crystal; symmetry; lab value; theory; result
β-InSe; No. 194; -; r2SCAN + spin-orbit coupling; "energy separation of the spin-split valence bands 0.00 meV; α (VB spin splitting) 0.00 eV Å; conduction-electron spin splitting 0.00 meV; spin-splitting strength α in the conduction band 0.00 eV Å"
CaYRhPt; P4mm; -; r2SCAN; "Vzz(Ca) -0.49 ×10²¹ V/m²; quadrupole asymmetry parameter for calcium 0.00; magnitude of CQ(Ca) 0.486 MHz; max. NQR freq. (Ca) 0.104 MHz; Vzz(Y) 1.59 ×10²¹ V/m²; quadrupole asymmetry parameter for yttrium 0.00"
CsGdBeF6; No. 11; -; r2SCAN; "magnitude of CQ(Gd) 229 MHz; max. NQR freq. (Gd) 127 MHz; Vzz(Be) -0.043 ×10²¹ V/m²; quadrupole asymmetry parameter for beryllium 0.92; magnitude of CQ(Be) 0.055 MHz; max. NQR freq. (Be) 0.031 MHz"
Co2Pd9Cu; P4/mmm; -; r2SCAN; heat of formation -0.01 eV/atom
SrPb3; No. 221; -; r2SCAN; "real dielectric function ε1(633 nm) -26; absorptive part ε2 of the complex permittivity for 633 nm light 14"
C7H6MnN4O2; No. 14; -; r2SCAN+rVV10; mean Mn spin magnetic moment including the spin polarization it induces 5 μB
LiB15; Imma; -; r2SCAN; density of states at the Fermi level 0.021 per eV per atom
double perovskite La2NiTiO6; -; -; r2SCAN+U shifted to the HSE06 gap; "refractive index approximately perpendicular to (001) at a wavelength of 589 nm 2.24; refractive index at 589 nm for light polarized along b 2.24; refractive index at 589 nm for light polarized at 7° to a 2.26"
Tl2CeCl6; No. 14; -; r2SCAN+rVV10; "occupation n_3p per Cl atom 5.3; occupied Cl 3p band centre relative to the VBM -1.54 eV"
NpCo2Ge2; No. 139; -; r2SCAN; "occupation n_4s per Ge atom 1.3; occupied Ge 4s band center relative to the Fermi level -9.31 eV; occupation n_4p per Ge atom 2.9; occupied Ge 4p band center relative to the Fermi level -3.47 eV"
MgAg2In2; P-3m1; -; r2SCAN; "Vzz(Mg) 2.26 ×10²¹ V/m²; quadrupole asymmetry parameter for magnesium 0.00; magnitude of CQ(Mg) 10.9 MHz; max. NQR freq. (Mg) 3.26 MHz; Vzz(Ag) -1.65 ×10²¹ V/m²; quadrupole asymmetry parameter for silver 0.00"
ScFe4Al; F-43m; -; r2SCAN; "intensity reflection coefficient at 450 nm 49 %; intensity reflection coefficient at 550 nm 54 %; intensity reflection coefficient at 633 nm 56 %; intensity reflection coefficient at 650 nm 57 %"
Ac2SnS5; No. 55; -; r2SCAN; "average Bader volume of Ac 23.2 Å3; average Bader volume of Sn 15.9 Å3; average Bader volume of S 26.8 Å3"
La2MoSiO8; No. 14; -; HSE06; calculated band gap 4.15 eV
Mg7Zn2; No. 164; -; r2SCAN; heat of formation 0.00 eV/atom
C4H12N4O7Zn; No. 2; volume 8.97 Å³/atom (296 K, diffraction); r2SCAN+rVV10; mean atomic volume 8.4 A^3/atom